Calculated properties

Q: What does DFT-PBEsol give for CsAuC2N2 [R-3, no. 148]?
A: The V/N is 28.4 Å^3/atom.

Task: estimate the DFT-PBEsol result for Li2TaNbO6 [R-3, no. 148] (+1.6% biaxial strain in the (0001) plane).
Answer: electron effective mass 0.60 m_e

Q: What does DFT-PBE give for CuGaTi2S6 [P4/mmm, no. 123]?
A: The V/N is 21.0 Å^3/atom.

Q: What does PET-OMAD-S (machine-learned potential) give for Sc3BTl [Pm-3m, no. 221]?
A: The isotropic aggregate V_P is 4.878 km/s, the polycrystalline shear wave velocity is 2.891 km/s and the Debye temperature (elastic) is 352.3 K.

Q: What does DFT-PBE give for LuGa2AlO6 [R3, no. 146]?
A: The lowest ω_opt(Γ) (< 0 if imaginary) is 133.1 cm-1.

Q: What does DFT-PBE give for Ag3Cu2NiSn2 [R3m, no. 160]?
A: The calculated VBM–CBM gap is 0.00 eV.

Q: What does DFT-PBE give for ScFeGa [Amm2]?
A: The magnetic moment is 0.48 Bohr magnetons per atom.

Q: What does PET-MAD-S 1.6 (machine-learned potential) give for HfPtSi [Pnma, no. 62] (+3.6% biaxial strain in the (001) plane, other dimensions held)?
A: The total energy per atom referenced to zero strain is 47.15 meV atom⁻¹ and the average in-plane stress (σ_xx + σ_yy)/2 (tensile > 0) is 12.25 GPa.

Task: estimate the rev-vdW-DF2 result for Bi2RuFeO6 [Pmm2, no. 25] (-0.5% biaxial strain in the (100) plane) (remark: doubtful).
Answer: magnetic moment 0.33 Bohr magnetons per atom

Q: What does DFT-PBE give for ScAgF4 [R-3m, no. 166]?
A: The electron effective mass is 0.66 m_e.

Q: What does PBE+D3(BJ) give for LiSbCl2I2 [P3m1, no. 156] (at 3 GPa)?
A: The lattice parameter along the a axis is 3.658 Å, the c is 12.66 Å, the mass per unit volume is 5.132 g/cc, the mean NN distance is 2.740 Å and the ⟨d_NN⟩ (Li site, 6-fold coordination) is 2.672 Å.

Q: What does PBEsol+D3(BJ) give for Se [P3121, no. 152]?
A: The bulk modulus B is 43 GPa.
As measured, it has a bulk modulus of 9.1 GPa (hexagonal, 298 K).

Task: estimate the DFT-PBEsol result for Sn2Ge3SiN8 [C2/m, no. 12].
Answer: hole effective mass (harmonic mean over directions) 0.711 m_e

Q: What does DFT-PBE give for Fe4N [P-43m, no. 215]?
A: The V/N is 11.3 Å^3/atom.
Experimentally, it has a volume of 10.89 Å³/atom (diffraction).

Task: estimate the DFT (r2SCAN) result for a 2D slab of CuCl2 (remark: doubtful).
Answer: electron affinity χ 6.29 eV

Task: estimate the DFT (r2SCAN) result for Sr2TiNbO6 [P4/mmm, no. 123] (+3% biaxial strain in the (001) plane, other dimensions held).
Answer: density of states within about 0.2 eV of the Fermi energy 0.240 states/eV per atom, total energy per atom referenced to zero strain 29.32 meV atom⁻¹ and average in-plane stress (σ_xx + σ_yy)/2 (tensile > 0) 11.40 GPa

Q: What does revPBE give for AuB3P3 [Pm]?
A: The density of states within about 0.2 eV of the Fermi energy is 0.163 states/eV per atom.

Task: estimate the DFT (LDA) result for W3C [Pnma].
Answer: density of states within about 0.4 eV of the Fermi energy 0.432 states/eV per atom

Q: What does DFT-PBE give for Sc7Hf4Co4 [Fm-3m, no. 225]?
A: The V/N is 19.0 Å^3/atom.

Task: estimate the DFT-PBEsol result for ZrSi2O6 [C2] (+3.6% uniaxial strain along [010], other dimensions held).
Answer: total energy per atom referenced to zero strain 2.511 meV atom⁻¹ and uniaxial stress (+ tensile, − compressive) 1.645 GPa

Q: What does PET-OMat-S (machine-learned potential) give for La2PdNiGa4 [Amm2] (-0.5% uniaxial strain along [010])?
A: The V/N is 20.8 Å^3/atom.

Task: estimate the PBE+U result for Fe3Tl3Ge2O7 [P-1, no. 2].
Answer: magnetic moment 0.00 Bohr magnetons per atom

Task: estimate the DFT-PBEsol result for TaNbAl6 [C2/m, no. 12].
Answer: enthalpy of formation -0.38 eV per atom

Q: What does PW91 give for Ta5NbN6 [Cm, no. 8] (remark: doubtful)?
A: The density of states within about 0.4 eV of the Fermi energy is 0.118 states/eV per atom.

Task: estimate the optB88-vdW result for Au2In [P63/mmc, no. 194] (at 2.5 GPa).
Answer: V/N 19.5 Å^3/atom

Task: estimate the SCAN result for β-Mn2V2O7 [C2/m, no. 12] (+2.4% uniaxial strain along [010]).
Answer: magnetic moment 0.91 Bohr magnetons per atom

Task: estimate the DFT-PBE result for RuCoTi2Si8 [P2/m, no. 10].
Answer: ⟨d_NN⟩ (Ti site, 8-fold coordination) 2.663 Å

Task: estimate the DFT (r2SCAN) result for wurtzite AlAs [P63mc, no. 186].
Answer: bulk modulus B 77 GPa
In the lab, AlAs (zincblende, F-43m) shows a bulk modulus of 74.4 GPa.

Task: estimate the MACE-MPA-0 (machine-learned potential) result for Ga3AlO6 [R3, no. 146] (-1% biaxial strain in the (0001) plane).
Answer: total energy per atom referenced to zero strain 2.835 meV atom⁻¹ and average in-plane stress (σ_xx + σ_yy)/2 (tensile > 0) -4.783 GPa

Task: estimate the DFT-PBE result for SnGeO4 [Pmn21, no. 31] (+0.5% uniaxial strain along [100]).
Answer: electron effective mass 0.17 m_e

Task: estimate the DFT (r2SCAN) result for PtAl2 [I4/mcm, no. 140].
Answer: density of states within about 0.2 eV of the Fermi energy 0.369 states/eV per atom

Task: estimate the DFT (r2SCAN) result for LuGaPAs [Pmm2] (+0.8% biaxial strain in the (010) plane).
Answer: calculated VBM–CBM gap 0.50 eV